[HISS] Mg3ZnSe3Te (Pm, No. 6): calculated Eg (direct) = 3.267 eV, reciprocal of the direction-averaged inverse hole effective mass = 0.412 m0
[r²SCAN0] 2H-SiC (P63mc, No. 186): calculated Eg (direct) = 6.125 eV [observed: SiC (3C, F-43m): smallest direct gap 6.0 eV (298 K)]
[DFT-LDA] TlInCd2F4Cl2 (I4mm, No. 107), 2 GPa: calculated Eg (direct) = 2.011 eV
[HSE06 hybrid DFT] BaPbTe2 (R-3m, No. 166), lattice parameters set to SrPbTe2 values: calculated Eg (direct) = 2.218 eV
[DD-PBE0] SrCaNBr (P63mc, No. 186): calculated Eg (direct) = 3.846 eV
[r2SCAN meta-GGA] Al3TaO7 (C2221, No. 20): calculated Eg (direct) = 3.467 eV
[HSE06 hybrid DFT] Al2BP2As (I-4m2, No. 119), uniaxial strain ε = -1% along [100]: calculated Eg (direct) = 1.554 eV
[DFT-LDA] CsTaN2 (I-42d, No. 122): calculated Eg (direct) = 2.173 eV [observed: CsTaN2 (Fd-3m): band gap 2.2 eV (powder, diffuse reflectance)]
[MS0] tetragonal AgGaS2, biaxially strained by -4.5% in the (001) plane: calculated Eg (direct) = 1.467 eV [observed: unstrained AgGaS2 (I-42d): band gap 2.75 eV (298 K)]
[evGW@r²SCAN] YSc2InN4 (I4/mmm): calculated Eg (direct) = 2.054 eV
[DFT (PBEsol)] LiAgSO4 (I-4, No. 82): calculated Eg (direct) = 3.227 eV
[DFT (PBEsol)] ScAl5N6 (P31m, No. 157): calculated Eg (direct) = 3.829 eV